Calculated properties

## Ba3CaMgN6Si2 (space group P-1)
r²SCAN results
incompressibility: 80 GPa

## orthorhombic GeS (space group Pnma)
r2SCAN+D4 results
incompressibility: 28 GPa
observed: bulk modulus = 40.7 GPa (alpha-SnS type)

## CsI6MgRb3 (space group R-3c)
r2SCAN+rVV10 results
incompressibility: 13 GPa

## LiNiO4V (space group Imma)
r2SCAN+U results
incompressibility: 139 GPa

## C2Li2 (space group Immm)
r²SCAN results
incompressibility: 44 GPa
observed: bulk modulus = 39 GPa (powder, synchrotron XRD in a diamond anvil cell)

## AsMnNTh (space group P4/nmm)
r²SCAN results
incompressibility: 81 GPa

## CuF3 (space group R-3c)
r²SCAN results
incompressibility: 49 GPa

## ClCrI (space group Pmmn)
r2SCAN+rVV10 results
incompressibility: 16 GPa